Crystal & Symmetry & Case & measured & Theory & Remark & Result \\
\hline
Ta3In & Pm-3n & at 6 GPa & - & WC & - & electronic density of states near the Fermi level (within about 0.2 eV) 1.456 states/eV per atom \\
SnZrTiS6 & No. 8 & - & - & r2SCAN+D3(BJ) & doubtful: the cell and its end members may not have kept one structure & excess enthalpy over a mechanical mixture of C2/m TiSn2S6 and C2/m TiZr2S6 12.46 meV per atom \\
MgCaO2 & R3m & at 4 GPa & - & r2SCAN+D4 & - & minimum optical phonon frequency ω_min at the Γ point (imaginary modes negative) 103.5 1/cm; mean electronic dielectric constant ε_∞ 3.075; isotropically averaged refractive index n(λ → ∞) 1.754; Δn (n_e − n_o) -0.042 \\
AuZn5Pt2 & No. 139 & - & - & PET-OMAD-S (machine-learned potential) & - & S-wave velocity of the polycrystalline material 1.774 km s⁻¹; Debye temperature Θ_D from the average sound velocity 244.6 K \\
rhodium (Rh) & No. 194 & +1% (0001) biaxial strain & - & HSE03 & - & electronic density of states near the Fermi level (within about 0.2 eV) 1.223 states/eV per atom; ⟨v_F⟩ 4.291 10⁵ m/s \\
AlGaIn2SbAs2P & No. 8 & - & - & SevenNet-l3i5 (machine-learned potential) & - & E_form -0.27 eV atom⁻¹ \\
AgKO2 & No. 15 & - & - & LDA & - & E_form -0.93 eV atom⁻¹ \\
Hg2MgSTe2 & No. 156 & - & - & r2SCAN & doubtful: the gap is so narrow that the bands may be inverted & CBM effective mass 0.04 m₀ \\
Sn3NiBa & No. 107 & - & - & PET-OMAD-S (machine-learned potential) & without LO-TO splitting & top zone-centre optical mode 203 1/cm \\
Au2Y3Si & No. 123 & - & - & rev-vdW-DF2 & - & electronic density of states near the Fermi level (within about 0.2 eV) 0.705 states/eV per atom \\
CsKPdC2 & P3m1 & - & - & HSE06 & without LO-TO splitting & top zone-centre optical mode 1911 1/cm \\
CaBaSb2N2 & No. 115 & - & - & HISS & - & theoretical bandgap 0.00 eV \\
Ga2SrP2 & No. 166 & - & - & r2SCAN & - & average volume per atom 22.4 Å³ per atom \\
cuprous oxide (Cu2O) & No. 63 & - & Cu2O (Pn-3m): volume = 12.97 Å³/atom (diffraction) & r2SCAN & - & average volume per atom 13.1 Å³ per atom \\
Fe2Pb2OS2F2 & No. 139 & - & - & LDA & - & electronic density of states near the Fermi level (within about 0.2 eV) 0.382 states/eV per atom; DOS spin polarization near E_F -78.14 %; highest spin moment of any atom 3.487 μ_B \\
Ag2BaSiSe4 & No. 121 & +0.5% (001) biaxial strain & - & HISS & - & theoretical smallest direct gap 2.264 eV; strain energy 0.321 meV per atom; direction-averaged in-plane stress σ_ip (positive for tension) 0.388 GPa \\
Sn3S2Se4 & No. 156 & +1% strain along [0001], no Poisson relaxation & - & r2SCAN+D3(BJ) & - & mean distance to the closest neighbouring atom 2.656 Å; minimum distance from Sn to its nearest neighbors 2.608 Å; longest Sn bond length in the first coordination shell 2.699 Å \\
MgMn2NAs & Cmcm & - & - & SevenNet-l3i5 (machine-learned potential) & - & G_H 38.05 GPa; E_Hill 102.0 GPa; Voigt-Reuss-Hill Poisson ratio ν_VRH 0.341; longitudinal sound velocity v_l (polycrystalline) 5.285 km s⁻¹; S-wave velocity of the polycrystalline material 2.596 km s⁻¹; Debye temperature Θ_D from the average sound velocity 367.9 K \\
Ge4Si3C & No. 6 & -3.6% (100) biaxial strain & - & SG4 & - & theoretical bandgap 0.00 eV \\
Al3InN3As & No. 6 & - & - & LDA & - & average volume per atom 13.8 Å³ per atom \\
GaAl2AsBi2 & No. 156 & - & - & PET-OMat-S (machine-learned potential) & - & G_H 23.58 GPa; E_Hill 59.67 GPa; single-crystal elastic constant C11 75.02 GPa; single-crystal elastic constant C12 30.00 GPa; single-crystal elastic constant C13 20.36 GPa; single-crystal elastic constant C33 89.73 GPa \\
Pt2HfS4Se2 & No. 164 & - & - & r2SCAN & doubtful: it includes the strain energy of another functional's geometry & E_form -0.90 eV atom⁻¹ \\
ZnAuRuZr & No. 47 & in the unit cell of ZrRuRhZn & - & HISS & - & theoretical bandgap 0.00 eV \\
RuRb4O4 & No. 12 & - & - & PBEsol & - & minimum optical phonon frequency ω_min at the Γ point (imaginary modes negative) 73.43 1/cm \\
In3AlAs2Bi2 & No. 42 & - & - & HSE06 & doubtful: it includes the strain energy of another functional's geometry & E_form -0.20 eV atom⁻¹ \\
Ga3InSb2As2 & No. 38 & - & - & PBEsol & - & E_form -0.15 eV atom⁻¹ \\
BaCa2LaNi & P4/mmm & - & - & r2SCAN & - & cell parameter a 5.902 Å; unit-cell edge length c 5.344 Å; density 3.703 g/cc; mean distance to the closest neighbouring atom 3.045 Å; average bond length from Ba to its 12 closest atoms 4.045 Å \\
SnAuCu & No. 107 & - & - & HSE06 & - & single-crystal elastic constant C33 236.2 GPa; single-crystal elastic constant C44 36.90 GPa; Voigt-Reuss-Hill Poisson ratio ν_VRH 0.402 \\
TeS2 & C2 & +2.4% biaxial strain in the (100) plane & - & GW (G0W0@r2SCAN) & - & theoretical bandgap 1.72 eV \\
PbZrSr2O6 & No. 6 & - & - & r2SCAN+rVV10 & doubtful & orientationally averaged effective hole mass (harmonic average) 2.086 m₀ \\
TiZr3P2Te4 & No. 6 & in the unit cell of Zr3TiP2Se4 & - & r2SCAN+D3(BJ) & - & mean distance to the closest neighbouring atom 2.627 Å; average Te-site bond length (3 nearest neighbors) 2.816 Å \\
Bi4As2Se3 & No. 164 & -3% strain along [1-100], no Poisson relaxation & - & SevenNet-l3i5+D3(BJ) (machine-learned potential) & without LO-TO splitting & top zone-centre optical mode 202 1/cm \\